Simulation summary

| compound | symmetry | system | functional | remark | result | experiment |
|---|---|---|---|---|---|---|
| Hg4S2SeTe | I-42m | I substituting for Te, 1 in 4 | BEEF-vdW | - | substitution energy -0.4 eV | - |
| Ti$_5$MnIr$_6$ | P2/m, No. 10 | - | r²SCAN | not the ground state | energy of formation -0.9 eV/atom | - |
| Ta2AuAl | I4/mmm | (100) surface, 7.8 Å film | PBEsol | - | work function 4.2 eV | - |
| Ga$_4$Se$_3$S | Cm, No. 8 | - | r2SCAN+D3(BJ) | - | density 4.808 g/cm³; mean distance to the nearest neighbour 2.405 Å; lattice constant a 32.41 Å; lattice constant b 3.709 Å; lattice constant c 6.422 Å; β of the conventional cell 101.4 ° | - |
| La3RhAl3Sn2 | P31m | In substituting for Sn, 1 in 6 | PET-OMAD-S (machine-learned potential) | - | substitution energy 0.5 eV | - |
| Pt$_3$AgGa$_2$ | P4/mmm, No. 123 | - | PBEsol | - | lowest optical phonon at the zone centre (negative if imaginary) 29.83 cm⁻¹ | - |
| Ba$_2$Sb$_2$O$_7$ | Cmcm, No. 63 | - | r²SCAN | - | density 6.316 g/cm³; mean distance to the nearest neighbour 2.088 Å; lattice constant a 4.065 Å; lattice constant b 27.90 Å; lattice constant c 5.843 Å; mean distance from Ba to its 6 nearest neighbours 2.702 Å | - |
| Ba$_2$Pt$_2$Ga$_3$Sn | P1, No. 1 | - | r²SCAN | - | volume 25 Å³/atom | - |
| rock-salt BaO | Fm$\bar{3}$m, No. 225 | - | DD-r2SCANH | - | calculated band gap 4.3 eV | band gap 4.0 eV (rocksalt) |
| L12 MnPt$_3$ | Pm$\bar{3}$m, No. 221 | Fe at the Mn position (Fe$_\text{Mn}$), 1 in 8 | HSE06 | doubtful | density of states within about 0.4 eV of the Fermi level 0.474 states/eV per atom | - |
| ZnSnF$_6$ | R$\bar{3}$, No. 148 | (10$\bar{1}$0) surface plane, 7.6 Å film | WC | - | electron affinity 6.2 eV | - |
| Y$_3$CoTe | P2$_1$/m, No. 11 | (110) surface plane, 6.9 Å film | PBEsol | - | mean distance to the nearest neighbour 2.672 Å; distance between the film's outermost nuclei 6.240 Å; shortest distance between two atoms 2.324 Å | - |
| BaZrPd$_2$Sb$_2$ | P$\bar{3}$m1, No. 164 | (11$\bar{2}$0) surface plane, 9.1 Å film | HSE06 | - | ionization energy 3.7 eV | - |
| BeHgS$_2$ | R3m, No. 160 | Ga at the Hg position (Ga$_\text{Hg}$), 1 in 13 | PET-OMAD-S+D3(BJ) (machine-learned potential) | - | substitution energy -1.6 eV | - |
| CaLa2Pt2 | P4/mbm | neutral La vacancy, 30-atom cell | r²SCAN | - | mean outward shift of the defect site's first shell of neighbours 0.221 Å; largest shift of a host atom 0.538 Å | - |
| CsRb$_3$Se$_{12}$ | P1, No. 1 | - | PBEsol | doubtful: it relaxed to a cell whose proportions differ from the given one's by over 8% | hole mass (harmonic mean over directions) 1.498 m_e; energy of mixing from CsSe3 and RbSe3 in the P-1 structure 1.586 meV/atom | - |
| TaRh$_3$ | R$\bar{3}$m, No. 166 | - | PBEsol | - | density of states within about 0.4 eV of the Fermi level 0.599 states/eV per atom; shear modulus (Hill average) 175.8 GPa; Young's modulus (Hill average) 439.7 GPa; elastic constant C11 551.9 GPa; elastic constant C12 179.1 GPa; elastic constant C13 151.7 GPa | - |
| L12 FePd3 | Pm-3m | Ru substituting for Fe, 1 in 8 | PBEsol | doubtful | substitution energy 1.2 eV | - |
| Cr$_3$CoTe$_8$ | C2/m, No. 12 | sheet, 2 layers | HSE06 | - | net moment 0.7 μB/atom | - |
| TlCuTiTe$_3$ | P2$_1$/m, No. 11 | - | HSEsol | - | calculated band gap 0.5 eV | - |
| K$_2$CuO$_2$ | I4/mmm, No. 139 | (100) surface plane, 7.7 Å film | SevenNet-0 (machine-learned potential) | - | surface energy 0.4 J/m2 | - |
| FeSi2 | P4/mmm | - | PBEsol+DMFT | - | largest lasting moment of a d shell in the paramagnet 0.186 μB; largest instantaneous moment of a d shell 1.572 μB | - |
| FeNb$_2$O$_6$ | C2/m, No. 12 | - | r2SCAN+rVV10 | - | volume 12 Å³/atom | FeNb2O6 (Pbcn): volume 11.47 Å³/atom (diffraction) |
| Ti$_2$IrAl$_8$ | P4/mmm, No. 123 | - | PBEsol+D3(BJ)-ATM | - | volume 15 Å³/atom | - |